{"compound": "ordered In0.5Ga0.5P0.75As0.25", "space_group": "No. 38", "method": "MACE-MPA-0 (machine-learned potential)", "volume per atom [Å³ per atom]": 24.4}
{"compound": "Al2InGa3N6", "space_group": "No. 157", "method": "PET-MAD-S 1.6 (machine-learned potential)", "volume per atom [Å³ per atom]": 11.6}
{"compound": "ScAlSi2O7", "space_group": "No. 5", "method": "DFT-PBEsol", "volume per atom [Å³ per atom]": 10.5}
{"compound": "SiO2", "space_group": "P6322", "method": "rigid-ion Morse (force field)", "remark": "doubtful", "volume per atom [Å³ per atom]": 17.0, "expt.": "SiO2 (P3121): volume = 12.62 Å³/atom (diffraction)"}